Computed values

According to PET-OMAD-S (machine-learned potential), Al5WTi2 (Pmm2, #25) has a formation energy per atom of -0.27 eV atom⁻¹.

According to MACE-MPA-0 (machine-learned potential), GaCa3 (Fm-3m, #225) has a volume per atom of 30.3 A^3/atom.

At the r²SCAN level, Cd3AgPt3Co (P4mm, #99) (at the lattice parameters of CoAu3AgCd3) shows a D(E) averaged from about 0.2 eV below to about 0.2 eV above EF of 0.331 states/eV per atom, a spin polarization ratio near the Fermi energy of -4.06 % and a highest spin moment of any atom of 2.120 Bohr magnetons.

At the LAK level, HfSnO4 (Pnc2, #30) (at the lattice parameters of SnGeO4) shows a computed min. direct gap of 4.991 eV.

According to rev-vdW-DF2, PdAuBi8 (C222) (-2% biaxial strain in the (100) plane) has a D(E) averaged from about 0.2 eV below to about 0.2 eV above EF of 0.573 states/eV per atom.

At the RPBE level, RhCo (P4/mmm, #123) (pressurized to 12 GPa) shows a magnetization M of 0.91 μB/atom.

According to r²SCAN, SnC (I-4m2, #119) (remark: doubtful) has a D(E) averaged from about 0.2 eV below to about 0.2 eV above EF of 0.150 states/eV per atom.

According to PBEsol, Ag2CoSn (Pm) has a volume per atom of 16.4 A^3/atom.

According to LDA, Ta2CN (C2/m) has a volume per atom of 10.6 A^3/atom.

According to LDA, simple cubic Sn has a volume per atom of 27.5 A^3/atom. Experimentally, Sn (I41/amd) has a volume of 27.05 Å³/atom (diffraction).

According to PBEsol, Zn6MgO7 (R3m, #160) (+1% (0001) biaxial strain) has a conduction-band effective mass of 0.15 m_0.

According to PET-OMAD-S+D3(BJ) (machine-learned potential), ZrGeSiN4 (Pm, #6) has a volume per atom of 12.2 A^3/atom.